We ran HSE06+D3 on cubic Ba1 Br1 I1 (F-43m) and found that its highest Gamma-point phonon wavenumber of the calculated cell is 101.6 1/cm and its energy of mixing ΔE_mix (reference states: BaI2 and BaBr2, both in space group Fm-3m) is 27.52 meV per atom.

When YFe2Ga2C (P4/mmm) (+3% biaxial strain in the (001) plane, other dimensions held) is calculated with DFT (r2SCAN), the DOS near EF (about ±0.2 eV) is 0.585 states/eV per atom, the energy relative to the unstrained structure is 32.67 meV per atom and the direction-averaged in-plane stress σip (positive for tension) is 11.97 GPa.

We ran DFT (LDA) on Hg3As2BrCl (P1) and found that its volume is 27.3 Å³ per atom.

When NbIrPb (F-43m) is calculated with DFT (PBEsol) (remark: without LO-TO splitting), the ω_max(Γ) is 182 1/cm.

We ran HISS+SOC on orthorhombic As1 Ga1 In3 P3 (Amm2) and found that its volume is 24.5 Å³ per atom.

When rhombohedral Ba1 Ca2 O3 S3 Zn3 (R3) is calculated with hybrid DFT (HSE06), the crystal density is 4.147 g cm⁻³, the average nearest-neighbor distance is 2.131 Å, the unit-cell edge length a is 6.632 Å, the length of lattice vector c is 17.59 Å, the mean separation ⟨d⟩ between barium and its 3 closest neighbors is 2.550 Å and the mean separation ⟨d⟩ between calcium and its 3 closest neighbors is 2.261 Å.

When orthorhombic Cd1 Se1 Te3 Zn3 (Amm2) is calculated with hybrid DFT (HSE06), the ΔEf is -0.65 eV/atom.

We ran r2SCAN+SOC on orthorhombic Au2 Ba2 In1 (Immm) and found that its volume is 30.7 Å³ per atom.

We ran B3LYP on trigonal Al5 N6 Sc1 (P31m) and found that its theoretical VBM–CBM gap is 5.70 eV.

When orthorhombic Pb1 Ta3 (Cmmm) is calculated with DFT (r2SCAN) (remark: doubtful), the volume is 19.0 Å³ per atom.

We ran hybrid DFT (HSE06) on orthorhombic Ag1 Ca1 Ge2 Pt1 (F222) (at the lattice parameters of SrPtAgGe2) and found that its theoretical VBM–CBM gap is 0.00 eV.

When wolframite-type InVO4 (P2/c) (biaxially strained by +1.5% in the (100) plane) is calculated with r2SCAN+SOC, the energy relative to the unstrained structure is 3.882 meV per atom and the direction-averaged in-plane stress σip (positive for tension) is 3.739 GPa.

We ran DFT (r2SCAN) on β-Si3N4 (P63/m) (+1% biaxial strain in the (0001) plane) and found that its energy relative to the unstrained structure is 3.790 meV per atom and its direction-averaged in-plane stress σip (positive for tension) is 5.777 GPa.

When K1 Mg1 Sb1 (P4/nmm) is measured, the volume is 31.65 Å³/atom (diffraction). When tetragonal K1 Mg1 Sb1 (P4/nmm) is calculated with AM05, the volume is 31.9 Å³ per atom.

When monoclinic Bi1 S2 Sc1 (C2/c) is calculated with DFT (PBEsol), the incompressibility is 66 GPa.

When orthorhombic Au1 Br1 Cl3 K2 (Amm2) is calculated with hybrid DFT (HSE06) (remark: doubtful: a missing or small moment may come from starting with too little spin, or none), the DOS near EF (about ±0.4 eV) is 0.319 states/eV per atom.

When orthorhombic As5 Ga1 In4 (Imm2) is calculated with DFT (PBEsol), the ΔEf is -0.21 eV/atom.

We ran PET-MAD-S 1.6 (machine-learned potential) on trigonal Ag3 Ca2 (P-3m1) and found that its incompressibility is 24 GPa.

We ran hybrid DFT (HSE06) on tetragonal Pd1 Pt3 (I4/mmm) (biaxially strained by +1.5% in the (001) plane) and found that its DOS near EF (about ±0.2 eV) is 1.169 states/eV per atom, its mean Fermi velocity ⟨vF⟩ is 3.482 10⁵ m/s, its energy relative to the unstrained structure is 0.283 meV per atom and its direction-averaged in-plane stress σip (positive for tension) is 0.717 GPa.

When rhombohedral Cd4 S2 Sn1 Te3 (R3m) is calculated with DFT (r2SCAN), the hole eff. mass (directional harmonic avg.) is 0.329 m_e.

Experimentally, Ga2O3 (R-3c) has a band gap of 5.1 eV (α, corundum). When alpha-Ga2O3 (R-3c) is calculated with HISS, the theoretical VBM–CBM gap is 5.79 eV.

When trigonal Ba2 Cd2 Sr1 (P-3m1) is calculated with HISS+SOC, the DOS near EF (about ±0.2 eV) is 0.952 states/eV per atom.

We ran DFT (PBEsol) on orthorhombic Hg1 Mg1 S2 (Pmc21) and found that its hole eff. mass (directional harmonic avg.) is 0.465 m_e, its polycrystalline shear modulus in the Voigt-Reuss-Hill approximation is 16.34 GPa, its aggregate Young's modulus Y (VRH) is 44.82 GPa, its νH is 0.372 and its isotropic aggregate VP is 3.989 km/s.

When tetragonal Ag1 Li1 O4 Sr2 (P4/mmm) ([001] axis strained uniaxially by +3%) is calculated with HSEsol, the theoretical VBM–CBM gap is 2.42 eV.